Relaxed structures from a DFT study of Co on Al's site in Y3Al5O12 (Ia-3d)

They can include metastable forms and reference structures, such as a clean host or a free molecule. Learned potentials proposed many of the starting structures, and made any amorphous part.

A periodic cell (Al19CoO48Y12), relaxed in r2SCAN with forces of up to 0.29 eV/Å left:
80
Lattice="6.0052 6.0052 -6.0052 6.0052 6.0052 6.0052 6.0052 -6.0052 -6.0052" pbc="T T T"
O 11.646 0.625 -10.21
Al 10.505 -0.007 -9.01
O 13.226 2.398 -8.645
O 9.38 1.214 -8.41
Al 12.012 3.003 -7.513
O 8.406 3.368 -7.225
O 7.796 -0.367 -6.608
O 6.63 -4.205 -6.374
O 11.41 1.792 -6.373
O 12.613 4.216 -6.377
Al 9.01 -1.504 -6.006
Y 9.008 1.502 -6.007
Al 9.012 4.497 -6.013
Y 15.019 4.509 -6.003
Co 6.007 6.002 -6.006
O 6.609 1.79 -5.638
O 10.223 -0.367 -5.405
O 7.809 5.636 -5.384
O 13.801 6.373 -5.402
O 8.403 -2.636 -4.793
O 14.41 2.634 -4.792
O 9.613 3.37 -4.793
Y 6.001 -3.004 -4.506
Al 6.013 3 -4.5
Y 12.017 3.011 -4.498
O 6.377 -0.6 -4.22
O 12.379 0.607 -4.217
O 11.642 5.404 -4.219
O 8.64 1.216 -3.611
O 15.377 4.79 -3.607
O 9.376 7.22 -3.612
O 4.792 2.4 -3.374
O 7.224 3.604 -3.368
O 13.229 8.402 -3.377
Y 4.505 -0.002 -3.007
Al 7.51 0 -3.004
Y 10.512 0.003 -2.997
Al 3.003 3.003 -3.004
Al 9.01 3.003 -3.003
Y 7.516 5.999 -3.006
Al 10.507 6.006 -3.003
Y 13.504 6.01 -2.999
O 4.79 -2.396 -2.636
O 10.795 2.397 -2.638
O 13.227 3.608 -2.632
O 8.641 -1.215 -2.399
O 2.64 1.217 -2.402
O 9.381 4.788 -2.397
O 6.373 0.601 -1.791
O 5.639 5.403 -1.794
O 11.639 6.607 -1.787
Y 6.003 2.999 -1.502
Al 12.006 3.003 -1.508
Y 12.017 9.01 -1.507
O 8.406 2.633 -1.214
O 3.61 3.374 -1.218
O 9.613 8.643 -1.214
O 4.216 -0.371 -0.607
O 10.213 0.37 -0.624
O 7.792 6.377 -0.602
O 11.408 4.213 -0.369
Al 6.006 0 -0.001
Y 3.004 1.5 -0.008
Al 9.007 1.504 0.005
Y 9.007 4.509 -0.007
Al 6.005 6.006 -0.002
Al 12.011 6.005 -0.003
Al 9.01 7.508 -0.002
O 5.406 1.788 0.366
O 6.608 4.217 0.365
O 11.389 10.207 0.367
O 10.223 6.373 0.603
O 9.612 2.638 1.214
Al 6.005 3.003 1.502
O 8.639 4.793 2.397
O 4.792 3.61 2.633
Al 3.006 3.002 3.001
Al 9.009 3.004 2.999
Al 7.513 6.014 2.998
O 6.378 5.381 4.203

A periodic cell (Al19CoO48Y12, atomic moments summing to 2 μB), relaxed in r2SCAN with forces of up to 0.15 eV/Å left:
80
Lattice="6.0052 6.0052 -6.0052 6.0052 6.0052 6.0052 6.0052 -6.0052 -6.0052" pbc="T T T"
O 11.639 0.655 -10.162
Al 10.5 0 -8.986
O 13.233 2.405 -8.634
O 9.364 1.215 -8.394
Al 12.013 3.003 -7.508
O 8.411 3.374 -7.22
O 7.792 -0.368 -6.609
O 6.625 -4.221 -6.381
O 11.407 1.786 -6.38
O 12.617 4.217 -6.374
Al 9.005 -1.504 -6.006
Y 9.007 1.497 -6.006
Al 9.037 4.495 -6.006
Y 15.002 4.517 -6.016
O 6.605 1.8 -5.643
O 10.222 -0.37 -5.406
O 13.785 6.378 -5.39
O 7.869 5.632 -5.341
O 8.398 -2.643 -4.8
O 14.412 2.637 -4.791
O 9.627 3.358 -4.792
Y 6.004 -3.008 -4.497
Al 6.018 3.005 -4.497
Y 12.014 3 -4.506
O 6.373 -0.598 -4.221
O 12.382 0.615 -4.226
O 11.636 5.398 -4.219
O 8.636 1.217 -3.611
O 15.381 4.794 -3.604
O 9.384 7.226 -3.596
O 4.795 2.405 -3.375
O 7.225 3.611 -3.369
O 13.225 8.407 -3.375
Y 4.509 0 -3.004
Al 7.508 0 -3.008
Y 10.507 -0.007 -3.009
Al 3.004 3.003 -3.004
Al 9.01 3.002 -3.004
Y 7.515 6.011 -2.998
Al 10.51 6.005 -3.001
Y 13.503 6.007 -3.004
O 4.793 -2.402 -2.637
O 10.793 2.393 -2.638
O 13.225 3.602 -2.632
O 8.633 -1.221 -2.413
O 2.637 1.214 -2.404
O 9.383 4.787 -2.397
O 6.381 0.606 -1.789
O 5.638 5.393 -1.782
O 11.644 6.605 -1.787
Y 6.005 3.008 -1.497
Al 12 3.001 -1.512
Y 12.015 9.013 -1.517
O 8.392 2.645 -1.216
O 3.607 3.371 -1.217
O 9.62 8.65 -1.209
O 10.151 0.371 -0.668
O 4.233 -0.374 -0.62
O 7.796 6.379 -0.603
O 11.412 4.206 -0.366
Co 0.003 0 -0.002
Al 6.006 0 -0.001
Y 3.017 1.488 0.007
Al 8.982 1.508 -0.002
Y 9.009 4.511 -0.005
Al 6.007 6.006 -0.001
Al 12.011 6.006 -0.002
Al 9.014 7.512 -0.002
O 5.401 1.787 0.365
O 6.612 4.22 0.373
O 11.395 10.227 0.371
O 10.227 6.376 0.601
O 9.607 2.631 1.209
Al 6.004 3.003 1.498
O 8.654 4.79 2.384
O 4.784 3.602 2.624
Al 3.004 3.002 3
Al 9.009 3.002 3
Al 7.52 6.006 2.977
O 6.381 5.35 4.153

A periodic cell (Al19CoO48Y12, atomic moments summing to 3.9 μB), relaxed in r2SCAN with forces of up to 0.20 eV/Å left:
80
Lattice="6.0052 6.0052 -6.0052 6.0052 6.0052 6.0052 6.0052 -6.0052 -6.0052" pbc="T T T"
O 11.643 0.662 -10.162
Al 10.504 -0.002 -8.987
O 13.234 2.409 -8.634
O 9.369 1.214 -8.394
Al 12.012 3.004 -7.511
O 8.404 3.377 -7.22
O 7.792 -0.376 -6.614
O 6.671 -4.121 -6.375
O 11.409 1.784 -6.385
O 12.615 4.216 -6.374
Al 9.01 -1.5 -6.008
Al 6.007 0 -6.007
Y 9.005 1.501 -6.01
Al 9.028 4.495 -6.006
Y 15.019 4.498 -6.01
O 6.629 1.77 -5.638
O 10.222 -0.364 -5.403
O 7.827 5.621 -5.352
O 13.8 6.371 -5.4
O 8.415 -2.626 -4.789
O 14.411 2.634 -4.791
O 9.622 3.362 -4.793
Y 6.02 -2.99 -4.501
Al 6.006 2.965 -4.497
Y 12.008 3 -4.513
O 6.377 -0.6 -4.216
O 12.38 0.617 -4.23
O 11.638 5.404 -4.223
O 8.644 1.213 -3.605
O 15.387 4.792 -3.605
O 9.375 7.221 -3.606
O 4.793 2.379 -3.357
O 7.217 3.599 -3.376
O 13.229 8.402 -3.374
Al 3.004 -3.002 -3.004
Y 4.508 -0.001 -2.997
Al 7.511 -0.001 -2.999
Y 10.51 -0.013 -3.019
Al 3.004 3.003 -3.004
Al 9.009 3.003 -3.004
Y 7.506 6.019 -2.99
Al 10.508 6.007 -3.009
Y 13.514 6.007 -3.012
O 13.226 3.626 -2.653
O 4.789 -2.396 -2.634
O 10.801 2.408 -2.633
O 8.643 -1.216 -2.402
O 2.631 1.213 -2.404
O 9.374 4.793 -2.404
O 6.381 0.602 -1.785
O 5.638 5.389 -1.78
O 11.643 6.605 -1.793
Y 6.009 3.004 -1.498
Al 12.012 3.041 -1.512
Y 11.998 8.996 -1.506
O 8.397 2.645 -1.215
O 3.607 3.372 -1.218
O 9.603 8.631 -1.22
O 10.191 0.385 -0.657
O 4.219 -0.365 -0.609
O 7.796 6.369 -0.606
O 11.39 4.236 -0.37
Co 0.001 0 -0.002
Al 6.006 0 -0.002
Y 2.999 1.508 0.002
Al 8.99 1.512 -0.002
Y 9.014 4.505 0.002
Al 6.006 6.006 -0.002
Al 9.008 7.505 0
O 5.403 1.79 0.365
O 6.61 4.221 0.375
O 11.347 10.127 0.367
O 10.227 6.381 0.606
O 9.615 2.629 1.211
Al 6.007 3.002 1.502
O 8.65 4.792 2.386
O 4.785 3.596 2.626
Al 3.004 3.003 3.001
Al 7.513 6.008 2.978
O 6.375 5.344 4.153

A periodic cell (Al19CoO48Y12, charge +2, atomic moments summing to 1.9 μB), relaxed in r2SCAN with forces of up to 0.30 eV/Å left:
80
Lattice="6.0052 6.0052 -6.0052 6.0052 6.0052 6.0052 6.0052 -6.0052 -6.0052" pbc="T T T"
O 11.646 0.574 -10.266
Al 10.485 -0.027 -9.005
O 13.218 2.386 -8.643
O 9.39 1.218 -8.42
Al 12.005 2.993 -7.499
O 8.374 3.373 -7.234
O 7.793 -0.351 -6.614
O 6.581 -4.255 -6.37
O 11.405 1.786 -6.357
O 12.613 4.215 -6.376
Al 9 -1.491 -6.012
Al 6.006 0 -6.007
Y 9.011 1.501 -6.012
Al 9.015 4.481 -6.032
Y 14.945 4.473 -6.01
O 6.591 1.805 -5.64
O 10.224 -0.367 -5.404
O 7.756 5.643 -5.43
O 13.817 6.37 -5.422
O 8.394 -2.632 -4.798
O 14.401 2.622 -4.793
O 9.599 3.383 -4.792
Y 6.012 -2.931 -4.481
Al 6.034 2.999 -4.481
Y 12.009 3.01 -4.501
O 6.374 -0.602 -4.218
O 12.379 0.585 -4.2
O 11.659 5.399 -4.221
O 8.63 1.215 -3.619
O 15.381 4.778 -3.639
O 9.378 7.213 -3.621
O 4.791 2.414 -3.384
O 7.234 3.637 -3.37
O 13.226 8.394 -3.385
Y 10.48 -0.003 -3.073
Al 3.004 -3.003 -3.005
Y 4.501 0.006 -3.009
Al 7.499 0.006 -2.996
Al 3.004 3.003 -3.004
Al 9.01 3.003 -3.004
Al 10.52 6 -3.012
Y 13.511 6 -3
Y 7.542 6.007 -2.935
O 4.792 -2.389 -2.626
O 10.784 2.367 -2.637
O 13.228 3.592 -2.622
O 8.64 -1.207 -2.388
O 2.636 1.228 -2.369
O 9.389 4.791 -2.39
O 6.358 0.606 -1.789
O 5.64 5.422 -1.809
O 11.642 6.608 -1.79
Y 6.011 2.998 -1.502
Al 11.985 3.007 -1.527
Y 12.006 8.936 -1.532
O 8.42 2.621 -1.217
O 3.618 3.385 -1.216
O 9.624 8.639 -1.21
O 4.202 -0.366 -0.587
O 10.263 0.361 -0.578
O 7.794 6.376 -0.605
O 11.427 4.201 -0.368
Co 0.002 0 -0.002
Al 6.006 0 -0.002
Y 3.074 1.532 0.002
Al 9.004 1.523 0.023
Y 9.006 4.506 0.001
Al 6.007 6.006 -0.001
Al 9.019 7.498 0.003
O 6.614 4.221 0.349
O 5.405 1.79 0.366
O 11.439 10.261 0.361
O 10.226 6.357 0.606
O 9.644 2.632 1.225
Al 6.013 3.013 1.489
O 8.627 4.787 2.41
O 4.801 3.621 2.632
Al 3.005 3.003 3.001
Al 7.535 6.033 2.996
O 6.373 5.431 4.258

A periodic cell (Al19CoO48Y12, charge +2, atomic moments summing to 3.8 μB), relaxed in r2SCAN with forces of up to 0.32 eV/Å left:
80
Lattice="6.0052 6.0052 -6.0052 6.0052 6.0052 6.0052 6.0052 -6.0052 -6.0052" pbc="T T T"
O 11.632 0.574 -10.293
Al 10.486 -0.029 -9.004
O 13.21 2.372 -8.659
O 9.392 1.216 -8.421
Al 12.007 2.988 -7.509
O 8.384 3.377 -7.228
O 7.791 -0.361 -6.618
O 6.635 -4.2 -6.385
O 11.408 1.782 -6.364
O 12.613 4.209 -6.381
Al 9.004 -1.493 -6.012
Al 6.006 0 -6.007
Y 9.006 1.5 -6.012
Al 9.036 4.482 -6.02
Y 14.958 4.481 -6.013
O 6.605 1.784 -5.633
O 10.222 -0.363 -5.406
O 7.809 5.628 -5.381
O 13.801 6.369 -5.409
O 8.407 -2.627 -4.791
O 14.403 2.624 -4.789
O 9.618 3.366 -4.792
Y 6.018 -2.924 -4.499
Al 6.019 2.974 -4.484
Y 12.009 3.007 -4.503
O 6.372 -0.602 -4.213
O 12.371 0.583 -4.19
O 11.647 5.396 -4.226
O 8.631 1.214 -3.612
O 15.386 4.778 -3.635
O 9.387 7.223 -3.616
O 4.792 2.393 -3.366
O 7.227 3.619 -3.379
O 13.226 8.398 -3.379
Y 10.469 0.01 -3.052
Y 4.497 0.004 -2.997
Al 7.502 0.001 -2.994
Al 3.004 3.003 -3.004
Al 9.01 3.003 -3.004
Y 7.554 5.993 -2.955
Al 10.518 6.003 -3.014
Y 13.508 6.001 -3.012
O 4.792 -2.394 -2.635
O 10.791 2.384 -2.626
O 13.229 3.615 -2.638
O 8.633 -1.219 -2.394
O 2.63 1.23 -2.372
O 9.389 4.791 -2.397
O 6.367 0.608 -1.786
O 5.648 5.426 -1.818
O 11.643 6.609 -1.792
Y 6.013 3.003 -1.495
Al 11.999 3.033 -1.523
Y 12.003 8.927 -1.513
O 8.402 2.636 -1.218
O 3.617 3.385 -1.219
O 9.612 8.635 -1.218
O 4.216 -0.367 -0.601
O 10.212 0.376 -0.627
O 7.795 6.375 -0.602
O 11.412 4.221 -0.372
Co 0.002 0 -0.002
Al 6.006 0 -0.002
Y 3.062 1.524 0.005
Al 8.982 1.52 0.011
Y 9.008 4.51 -0.001
Al 6.007 6.007 -0.001
Al 9.016 7.501 0.004
O 5.404 1.795 0.37
O 6.61 4.228 0.358
O 11.384 10.204 0.375
O 10.227 6.369 0.611
O 9.634 2.628 1.216
Al 6.011 3.017 1.496
O 8.624 4.788 2.408
O 4.81 3.634 2.648
Al 3.005 3.002 3
Al 9.008 3.002 3
Al 7.535 6.035 2.994
O 6.39 5.431 4.284

A periodic cell (Al19CoO48Y12, charge +4), relaxed in r2SCAN with forces of up to 0.17 eV/Å left:
80
Lattice="6.0052 6.0052 -6.0052 6.0052 6.0052 6.0052 6.0052 -6.0052 -6.0052" pbc="T T T"
O 11.53 -0.248 -10.404
Al 10.391 -0.193 -8.859
O 13.168 2.311 -8.694
O 9.439 1.197 -8.438
Al 12.005 2.968 -7.512
O 8.405 3.372 -7.265
O 7.781 -0.304 -6.613
O 11.398 1.779 -6.359
O 12.614 4.206 -6.391
O 6.54 -4.204 -6.333
Al 9.028 4.502 -6.057
Al 8.979 -1.467 -6.009
Y 9.029 1.52 -6.006
Y 14.866 4.497 -6.024
O 6.546 1.912 -5.671
O 7.774 5.679 -5.507
O 10.224 -0.363 -5.411
O 13.816 6.395 -5.427
O 5.382 4.533 -5.21
O 8.387 -2.607 -4.793
O 14.376 2.614 -4.791
O 9.594 3.4 -4.8
Y 6.062 -2.762 -4.487
Y 11.989 3.016 -4.504
Al 6.069 2.947 -4.38
O 6.375 -0.528 -4.236
O 12.382 0.593 -4.213
O 11.658 5.403 -4.231
O 8.624 1.224 -3.633
O 15.261 4.735 -3.59
O 9.375 7.224 -3.607
O 13.249 8.396 -3.398
O 4.779 2.418 -3.343
O 7.261 3.617 -3.318
Y 10.465 -0.023 -3.08
Al 3.054 -3.014 -3.03
Y 4.505 0.033 -2.982
Al 7.501 0.028 -2.988
Al 9.022 2.999 -2.994
Al 14.963 2.981 -2.985
Al 10.522 6.011 -3.024
Y 13.482 6.022 -3.021
Y 7.572 5.962 -2.943
O 4.817 -2.35 -2.628
O 10.772 2.361 -2.638
O 13.189 3.578 -2.61
O 8.599 -1.231 -2.409
O 2.619 1.221 -2.361
O 9.405 4.795 -2.392
O 6.372 0.629 -1.779
O 5.67 5.406 -1.779
O 11.637 6.655 -1.808
Y 12.043 8.938 -1.595
Y 6.031 2.987 -1.456
Al 11.939 3.038 -1.52
O 8.448 2.63 -1.197
O 3.602 3.41 -1.214
O 9.66 8.696 -1.182
O 10.271 0.336 -0.652
O 4.225 -0.353 -0.605
O 7.809 6.384 -0.618
O 11.415 4.265 -0.388
Co 12.077 0.077 -0.197
Al 6.003 0.01 -0.006
Y 3.067 1.541 0.024
Al 9.054 1.51 0.016
Y 9.023 4.513 0.014
Al 6.02 6.009 0.006
Al 11.996 6.062 -0.026
Al 9.028 7.515 -0.002
O 5.391 1.794 0.38
O 6.633 4.229 0.368
O 10.236 6.39 0.607
O 9.739 2.596 1.224
Al 6.019 3.016 1.486
O 8.662 4.777 2.373
O 4.803 3.619 2.622
Al 7.561 6.022 2.942
Al 3.008 3 2.993
O 6.401 5.391 4.19

A periodic cell (Al19CoO48Y12, charge +4, atomic moments summing to 3.7 μB), relaxed in r2SCAN with forces of up to 0.12 eV/Å left:
80
Lattice="6.0052 6.0052 -6.0052 6.0052 6.0052 6.0052 6.0052 -6.0052 -6.0052" pbc="T T T"
O 11.644 0.579 -10.274
Al 10.492 -0.03 -9.011
O 13.218 2.378 -8.64
O 9.4 1.219 -8.414
Al 12.005 2.993 -7.504
O 8.376 3.369 -7.234
O 7.791 -0.359 -6.621
O 6.588 -4.265 -6.371
O 11.4 1.784 -6.366
O 12.622 4.214 -6.383
Al 9.005 -1.494 -6.013
Al 6.007 0.001 -6.007
Y 9.003 1.5 -6.01
Al 9.007 4.488 -6.037
Y 14.97 4.482 -6.014
O 6.599 1.801 -5.639
O 10.223 -0.365 -5.399
O 7.749 5.642 -5.422
O 13.81 6.372 -5.424
O 8.396 -2.629 -4.798
O 14.395 2.624 -4.789
O 9.601 3.391 -4.79
Y 6.021 -2.951 -4.491
Al 6.036 3.006 -4.492
Y 12.012 3.003 -4.502
O 6.373 -0.605 -4.219
O 12.375 0.587 -4.204
O 11.654 5.393 -4.224
O 8.633 1.219 -3.62
O 15.377 4.778 -3.634
O 9.383 7.218 -3.621
O 4.792 2.409 -3.398
O 7.234 3.635 -3.373
O 13.229 8.389 -3.383
Al 3.004 -3.002 -3.004
Y 4.5 0 -3.003
Al 7.501 0.005 -3
Y 10.485 -0.009 -3.049
Al 3.004 3.003 -3.004
Al 9.009 3.003 -3.004
Y 7.535 6.014 -2.959
Al 10.518 6.001 -3.009
Y 13.515 6.005 -3.005
O 4.79 -2.384 -2.626
O 10.784 2.37 -2.636
O 13.227 3.596 -2.61
O 8.635 -1.212 -2.388
O 2.64 1.228 -2.374
O 9.387 4.786 -2.389
O 6.364 0.613 -1.786
O 5.643 5.419 -1.804
O 11.645 6.612 -1.789
Y 6.007 3.004 -1.505
Al 11.982 3 -1.516
Y 11.997 8.957 -1.521
O 8.418 2.615 -1.219
O 3.624 3.381 -1.22
O 9.622 8.635 -1.211
O 4.209 -0.366 -0.586
O 10.27 0.363 -0.586
O 7.794 6.371 -0.61
O 11.42 4.206 -0.37
Co 0.002 0.001 -0.002
Al 6.007 0 -0.002
Y 3.048 1.522 0.005
Al 9.012 1.518 0.028
Y 9.016 4.506 0
Al 6.006 6.006 -0.002
Al 9.014 7.499 0.004
O 5.396 1.791 0.374
O 6.619 4.223 0.358
O 11.431 10.271 0.363
O 10.227 6.364 0.613
O 9.642 2.637 1.226
Al 6.013 3.012 1.496
O 8.617 4.786 2.405
O 4.8 3.627 2.631
Al 3.004 3.003 3.001
Al 7.526 6.035 3.002
O 6.374 5.425 4.266

A periodic cell (Al19CoO48Y12, charge -2, atomic moments summing to 2 μB), relaxed in r2SCAN with forces of up to 0.14 eV/Å left:
80
Lattice="6.0052 6.0052 -6.0052 6.0052 6.0052 6.0052 6.0052 -6.0052 -6.0052" pbc="T T T"
O 11.594 0.765 -10.02
Al 10.491 0.01 -8.934
O 13.244 2.425 -8.641
O 9.328 1.209 -8.356
Al 12.019 3.005 -7.53
O 8.443 3.378 -7.212
O 7.784 -0.407 -6.608
O 6.772 -4.01 -6.421
O 11.411 1.777 -6.415
O 12.604 4.215 -6.378
Al 9.012 -1.524 -6
Al 6.006 0 -6.007
Y 9 1.483 -6
Al 9.085 4.486 -5.997
Y 15.083 4.535 -6.009
O 6.663 1.757 -5.637
O 10.221 -0.372 -5.415
O 13.767 6.377 -5.351
O 8.001 5.591 -5.241
O 8.431 -2.634 -4.776
O 14.417 2.643 -4.787
O 9.662 3.323 -4.798
Y 6.008 -3.073 -4.533
Al 5.996 2.929 -4.489
Y 12.019 2.99 -4.527
O 12.382 0.656 -4.252
O 6.38 -0.591 -4.218
O 11.606 5.406 -4.229
O 8.65 1.219 -3.602
O 15.39 4.798 -3.571
O 9.376 7.236 -3.582
O 7.212 3.569 -3.38
O 13.231 8.41 -3.364
O 4.799 2.35 -3.325
Y 7.473 6.009 -3.076
Al 3.004 -3.003 -3.004
Y 4.526 -0.009 -2.995
Al 7.529 -0.007 -3.006
Al 3.004 3.002 -3.005
Al 9.008 3.003 -3.005
Al 10.489 6.013 -3.002
Y 13.499 6.014 -3.014
Y 10.543 -0.001 -2.934
O 13.219 3.656 -2.687
O 4.787 -2.404 -2.643
O 10.806 2.438 -2.63
O 8.643 -1.23 -2.426
O 2.629 1.205 -2.439
O 9.368 4.786 -2.407
O 6.414 0.601 -1.779
O 5.635 5.347 -1.757
O 11.64 6.596 -1.793
Y 5.998 3.013 -1.485
Al 12.022 3.078 -1.522
Y 12.011 9.079 -1.474
O 8.357 2.683 -1.21
O 3.601 3.362 -1.222
O 9.588 8.64 -1.232
O 10.021 0.413 -0.765
O 4.251 -0.37 -0.658
O 7.797 6.376 -0.594
O 11.355 4.249 -0.373
Co 0.006 0.005 0.003
Al 6.007 0 -0.002
Y 2.934 1.472 0.001
Al 8.935 1.52 -0.012
Y 9.018 4.521 -0.008
Al 6.006 6.005 -0.002
Al 9.006 7.528 -0.009
O 5.414 1.791 0.37
O 6.607 4.227 0.405
O 11.248 10.021 0.41
O 10.233 6.412 0.598
O 9.575 2.628 1.204
Al 5.999 3.001 1.521
O 8.689 4.797 2.35
O 4.776 3.581 2.634
Al 7.524 5.995 2.927
Al 3.004 3.003 3.001
O 6.42 5.242 4.015

A periodic cell (Al19CoO48Y12, charge -1, atomic moments summing to 2.9 μB), relaxed in r2SCAN with forces of up to 0.14 eV/Å left:
80
Lattice="6.0052 6.0052 -6.0052 6.0052 6.0052 6.0052 6.0052 -6.0052 -6.0052" pbc="T T T"
O 11.634 0.715 -10.088
Al 10.502 0.011 -8.964
O 13.239 2.42 -8.636
O 9.348 1.214 -8.375
Al 12.015 3.005 -7.517
O 8.424 3.379 -7.214
O 7.788 -0.391 -6.61
O 6.723 -4.08 -6.387
O 11.409 1.783 -6.396
O 12.61 4.216 -6.375
Al 9.01 -1.511 -6.003
Al 6.006 0 -6.007
Y 8.998 1.49 -6.005
Al 9.052 4.497 -5.997
Y 15.041 4.516 -6.014
O 6.641 1.767 -5.638
O 10.222 -0.368 -5.41
O 13.78 6.374 -5.376
O 7.917 5.622 -5.296
O 8.424 -2.629 -4.779
O 14.416 2.64 -4.791
O 9.641 3.344 -4.794
Y 6.017 -3.025 -4.518
Al 5.994 2.955 -4.498
Y 12.016 2.996 -4.512
O 6.374 -0.595 -4.218
O 12.382 0.634 -4.239
O 11.621 5.404 -4.225
O 8.643 1.219 -3.602
O 15.391 4.799 -3.588
O 9.381 7.23 -3.595
O 7.212 3.589 -3.381
O 13.23 8.408 -3.372
O 4.793 2.369 -3.342
Al 3.004 -3.003 -3.004
Y 4.511 -0.003 -2.997
Al 7.516 -0.004 -3.007
Y 10.517 -0.013 -2.991
Al 3.004 3.003 -3.004
Al 9.01 3.003 -3.004
Y 7.504 6.018 -3.017
Al 10.502 6.009 -3.002
Y 13.502 6.008 -3.012
O 13.225 3.637 -2.665
O 4.789 -2.403 -2.639
O 10.807 2.415 -2.627
O 8.637 -1.224 -2.414
O 2.628 1.207 -2.42
O 9.376 4.786 -2.406
O 6.396 0.601 -1.784
O 5.638 5.372 -1.769
O 11.643 6.602 -1.79
Y 6.003 3.012 -1.493
Al 12.024 3.051 -1.51
Y 12.002 9.03 -1.495
O 8.377 2.66 -1.215
O 3.603 3.367 -1.218
O 9.594 8.636 -1.229
O 10.102 0.382 -0.712
O 4.238 -0.369 -0.633
O 7.797 6.375 -0.598
O 11.376 4.239 -0.371
Co 0.002 0 -0.002
Al 6.006 0 -0.001
Y 2.978 1.49 0.006
Al 8.967 1.508 -0.012
Y 9.02 4.515 -0.005
Al 6.007 6.006 -0.001
Al 9.009 7.518 -0.006
O 5.408 1.79 0.366
O 6.61 4.223 0.389
O 11.296 10.085 0.378
O 10.231 6.398 0.602
O 9.595 2.626 1.205
Al 6.003 3.001 1.509
O 8.67 4.791 2.365
O 4.778 3.586 2.626
Al 3.004 3.003 3.001
Al 7.519 5.994 2.955
O 6.387 5.29 4.079

A periodic cell (Al19CoO48Y12, charge +1, atomic moments summing to 1 μB), relaxed in r2SCAN with forces of up to 0.23 eV/Å left:
80
Lattice="6.0052 6.0052 -6.0052 6.0052 6.0052 6.0052 6.0052 -6.0052 -6.0052" pbc="T T T"
O 11.649 0.585 -10.258
Al 10.497 -0.021 -9.014
O 13.22 2.387 -8.647
O 9.392 1.215 -8.418
Al 12.009 2.998 -7.506
O 8.39 3.366 -7.228
O 7.796 -0.359 -6.611
O 6.61 -4.226 -6.362
O 11.41 1.788 -6.363
O 12.613 4.217 -6.378
Al 9.007 -1.497 -6.009
Al 6.006 0 -6.007
Y 9.013 1.499 -6.009
Al 9.007 4.492 -6.026
Y 14.981 4.483 -6
O 6.6 1.795 -5.638
O 10.226 -0.368 -5.403
O 7.775 5.649 -5.418
O 13.812 6.371 -5.416
O 8.399 -2.631 -4.793
O 14.402 2.625 -4.79
O 9.602 3.382 -4.793
Y 6.005 -2.96 -4.492
Al 6.023 3.004 -4.496
Y 12.013 3.01 -4.501
O 6.377 -0.603 -4.219
O 12.379 0.59 -4.203
O 11.652 5.403 -4.217
O 8.635 1.215 -3.615
O 15.376 4.783 -3.62
O 9.376 7.217 -3.62
O 4.794 2.409 -3.382
O 7.228 3.621 -3.37
O 13.228 8.396 -3.382
Al 3.004 -3.003 -3.005
Y 4.499 0 -3.01
Al 7.506 0.002 -3.001
Y 10.494 0.004 -3.041
Al 3.004 3.003 -3.004
Al 9.01 3.003 -3.004
Y 7.528 6.001 -2.967
Al 10.512 6.004 -3.008
Y 13.514 6.005 -2.998
O 4.791 -2.391 -2.628
O 10.79 2.384 -2.638
O 13.225 3.597 -2.625
O 8.642 -1.211 -2.39
O 2.643 1.224 -2.388
O 9.383 4.791 -2.394
O 6.364 0.602 -1.792
O 5.641 5.417 -1.806
O 11.64 6.61 -1.789
Y 6.006 2.998 -1.504
Al 11.995 3.001 -1.512
Y 12.012 8.966 -1.521
O 8.416 2.622 -1.216
O 3.617 3.382 -1.218
O 9.618 8.637 -1.215
O 4.207 -0.367 -0.594
O 10.244 0.355 -0.591
O 7.793 6.375 -0.605
O 11.417 4.211 -0.371
Co 0.002 0 -0.002
Al 6.006 0 -0.001
Y 3.038 1.523 -0.008
Al 9.012 1.513 0.017
Y 9.005 4.506 -0.001
Al 6.007 6.006 -0.001
Al 9.011 7.504 0.001
O 5.405 1.788 0.369
O 6.609 4.218 0.356
O 11.409 10.23 0.352
O 10.222 6.366 0.603
O 9.628 2.638 1.22
Al 6.009 3.008 1.497
O 8.627 4.789 2.409
O 4.798 3.619 2.636
Al 3.004 3.003 3.001
Al 7.524 6.027 3.005
O 6.372 5.421 4.249
